Calculated properties

compound & space group & system & experiment & theory & remark & result \\
\hline
ordered Ti0.75Zr0.25Ru & Pmmm & with the lattice vectors of Ti3NbRu4 & - & r2SCAN+SOC & - & near-Fermi-level density of states (DOS, window half-width ≈ 0.2 eV) 0.253 states/eV per atom \\
4H-ZnS & - & +2% [11-20] uniaxial strain & - & PBEsol & - & strain energy 2.203 meV/atom; uniaxial stress (tension positive) 1.833 GPa \\
GeSiC & P3m1 & - & - & PET-OMat-S (machine-learned potential) & - & volume per atom 14 Å3/atom \\
Nb-Au compound NbAu3 & P63/mmc & - & - & PBEsol & - & volume per atom 17 Å3/atom \\
molybdenum aluminum silicide MoAlSi & P3212 & with the lattice vectors of TaAlSi & - & N12 & - & near-Fermi-level density of states (DOS, window half-width ≈ 0.2 eV) 0.591 states/eV per atom \\
yttrium titanium indium nitride Y2TiInN & P4/mmm & - & - & r2SCAN & - & (ρλ)_avg over directions 39.36 10⁻¹⁶ Ω m²; in-plane ρλ product 48.20 10⁻¹⁶ Ω m²; c-axis resistivity–mean free path product 28.80 10⁻¹⁶ Ω m² \\
ordered MgSe0.5Te0.5 & P3m1 & pressure: 3 GPa & - & PBEsol & without LO-TO splitting & highest phonon wavenumber at q = 0 (without LO–TO splitting) 317 cm^-1 \\
Nb2Ta2CN3 & Pm & - & - & r2SCAN & - & ρ 11.39 g/cc; avg. NN distance rNN 2.222 Å; unit-cell edge length a 5.737 Å; cell parameter along the b axis 2.972 Å; cell length c 5.888 Å; conventional unit cell angle β 119.1 deg \\
sodium silver iodide Na4AgI5 & Immm & - & - & r2SCAN+D4 & - & heat of formation -1.4 eV atom⁻¹ \\
Sc2InAlN4 & P4mm & - & - & r2SCAN & - & conduction-band effective mass 0.31 m₀ \\
Ag6N2O6SeS & R3 & - & - & r2SCAN+rVV10 & - & conduction-band effective mass 0.56 m₀ \\
In3GaP2Sb2 & R3m & (0001)-plane biaxial strain: +3.6%, cell clamped out of plane & - & PBEsol & - & near-Fermi-level density of states (DOS, window half-width ≈ 0.2 eV) 0.046 states/eV per atom; strain energy 27.38 meV/atom; half-trace of the in-plane stress tensor (compression negative) 3.952 GPa \\
B3AlNSb3 & R3m & - & - & r2SCAN & - & near-Fermi-level density of states (DOS, window half-width ≈ 0.2 eV) 0.238 states/eV per atom \\
Sr2Cd2SiGe & P4mm & - & - & MACE-MPA-0 (machine-learned potential) & - & heat of formation -0.4 eV atom⁻¹ \\
zirconium tantalum nitride Zr3TaN4 & Pmm2 & - & - & HSE06 & doubtful: it includes the strain energy of another functional's geometry & heat of formation -1.6 eV atom⁻¹ \\
RbCuC2 & P42/mmc & - & - & AM05 & - & heat of formation 0.4 eV atom⁻¹ \\
Rh-Cu-Al compound Rh2CuAl3 & P-3m1 & - & - & rSCAN & - & heat of formation -0.8 eV atom⁻¹ \\
lithium lanthanum indium oxide Li2LaInO4 & I-42m & - & - & r2SCAN & without LO-TO splitting & highest phonon wavenumber at q = 0 (without LO–TO splitting) 548 cm^-1 \\
Rb2Sc2F4Br3Cl & I4mm & - & - & r2SCAN+D3(BJ) & - & direction-averaged hole mass mh (harmonic mean) 1.537 m₀; max. Γ phonon freq. (computed cell) 570.6 cm^-1; excess enthalpy over a mechanical mixture of P4/mmm RbScF2Cl2 and P4/mmm RbScF2Br2 2.215 meV/atom \\
NaLiCdTiO4 & I-4 & +1.5% biaxial strain in the (001) plane & - & M08-SO & - & theoretical smallest valence-to-conduction band gap at the same k-point 7.796 eV \\
titanium vanadium carbide TiVC & I-42d & - & - & optB88-vdW & doubtful: it includes the strain energy of another functional's geometry & heat of formation -0.7 eV atom⁻¹ \\
cesium sodium palladium hydride CsNaPdH2 & I4mm & under biaxial strain of -0.75% in the (001) plane & - & r2SCAN & - & theoretical smallest valence-to-conduction band gap at the same k-point 1.157 eV \\
titanium cobalt hydride Ti2CoH2 & I4/mmm & - & - & MS-PBEl & - & magnetization M 0.2 Bohr magnetons per atom \\
Li3Lu2ScPt3Sn3 & Imm2 & with the lattice vectors of Li3Lu2ScPt3Ge3 & - & PBEsol & without LO-TO splitting & highest phonon wavenumber at q = 0 (without LO–TO splitting) 415 cm^-1 \\
ordered Ba0.5Ca0.5N6 & Pm & - & - & HSE06 & - & theoretical smallest valence-to-conduction band gap at the same k-point 5.061 eV \\
magnesium hafnium nitride MgHfN2 & R-3m & pressure: 2.5 GPa & - & r2SCAN & - & softest optical mode frequency at q = 0 (negative if unstable) 168.6 cm^-1 \\
Al5C3N & P63mc & -0.5% [11-20] uniaxial strain & unstrained Al5C3N (P63mc): volume = 11.22 Å³/atom (diffraction) & LDA & - & volume per atom 11 Å3/atom \\
barium lead molybdenum oxide BaPbMo2O6 & Fm-3m & - & - & HSE06 & - & near-Fermi-level density of states (DOS, window half-width ≈ 0.4 eV) 0.321 states/eV per atom; max. Γ phonon freq. (computed cell) 599.2 cm^-1 \\
Ir-Zn compound IrZn6 & Fm-3m & - & - & PET-MAD-S 1.6 (machine-learned potential) & without LO-TO splitting & highest phonon wavenumber at q = 0 (without LO–TO splitting) 261 cm^-1 \\
Sr-Au-Zn-Ga compound SrAuZn2Ga & Imm2 & - & - & r2SCAN+SOC & - & volume per atom 21 Å3/atom \\
MgGeN2 & R3m & +1% uniaxial strain along [0001], other dimensions held & - & PBEsol & without LO-TO splitting & highest phonon wavenumber at q = 0 (without LO–TO splitting) 815 cm^-1 \\
Li-Nb-Os-Sn compound LiNbOsSn & F-43m & - & - & r2SCAN & - & unit-cell edge length a 6.330 Å; ρ 10.70 g/cc; avg. NN distance rNN 2.741 Å \\